Calculated properties

compound, space group, system, method, remark, volume per atom [Å^3/atom], measured
Ti2CGe MAX phase, P63/mmc, -, r²SCAN, -, 13, -
VMn2Ge, P4/mmm, "(100) biaxial strain, ε = -2.4%", MACE-MPA-0 (machine-learned potential), -, 12, -
IrSeBr, Pmmn, at 2 GPa, r²SCAN+rVV10, -, 22, -
Pb4HgTe5, I4/mmm, "(001) biaxial strain, ε = +2%", PET-MAD-S 1.6 (machine-learned potential), -, 35, -
Zr2WSi2, P4/mbm, +2.4% biaxial strain in the (001) plane, rev-vdW-DF2, -, 17, -
YWN3, C2/c, pressurized to 5 GPa, MACE-MPA-0+D3(BJ) (machine-learned potential), -, 14, -
SnHgZn2Te2Se2, P1, -, PBEsol, -, 28, -
Cr3AgO8, C2/m, -, AM05, -, 13, -
L10 AuCu, P4/mmm, -, SevenNet-l3i5 (machine-learned potential), -, 15, volume = 14.39 Å³/atom (diffraction)
TaTiIr10, Pmmm, "(001) biaxial strain, ε = +2%", r²SCAN, -, 15, -
GaBP2, R3m, -, vdW-DF-C09, -, 16, -
BaMgAg2V2O8, P-3, -, HSE06, -, 14, -
Ti2TaW5, P42/mmc, -, EAM (force field), -, 16, -
Mn2S3, R-3c, -, PBEsol, -, 14, -
MoPt3S8, C2/m, -, r²SCAN+rVV10, -, 19, -
In6Al2Sb3As5, R3m, -, PET-MAD-S 1.6 (machine-learned potential), -, 29, -
ZrIr2Pd, P4/mmm, -, PET-OMAD-S (machine-learned potential), -, 15, -
Hf4TaN4, I4/m, -, r²SCAN+SOC, -, 12, -
zircon-type ScVO4, -, "(001) biaxial strain, ε = +3%", r²SCAN, -, 12, unstrained ScVO4 (I41/amd): volume = 11.72 Å³/atom (diffraction)
NpAl3, Pm-3m, +1.5% [110] uniaxial strain, SCAN+rVV10, not the ground state, 19, -
AgAuAl, Amm2, -, r²SCAN, -, 16, -
Sr2NiCuP2, P-6m2, -, PET-OMat-S (machine-learned potential), -, 21, -
CrTa4VB6, P2/m, -, optB88-vdW, -, 11, -
Li4Ba2SrCaP4, C2/m, +1.5% [100] uniaxial strain, PET-OMat-S (machine-learned potential), -, 23, -
LiAgCrO4, I-4, -, HSE06, -, 15, -
ZnNi5, Cmmm, -3% uniaxial strain along [100], PET-OMat-S (machine-learned potential), -, 11, -
FeCuSi, Cmcm, pressurized to 16 GPa, SevenNet-l3i5 (machine-learned potential), -, 11, -
TiMoPtSi3, Amm2, -1.2% [001] uniaxial strain, PBEsol, -, 14, -
Y2AuPd3, P4mm, +1% uniaxial strain along [100], HISS, -, 20, -
SiO2, P21/c, -, r²SCAN, -, 13, "SiO2 (P3221): volume = 12.56 Å³/atom (298 K, diffraction)"
SrCuMnGe2, I-4m2, +3% uniaxial strain along [001], HSEsol, doubtful, 20, -
Ir2RhTe8, P-1, -, PET-OMAD-S (machine-learned potential), -, 24, -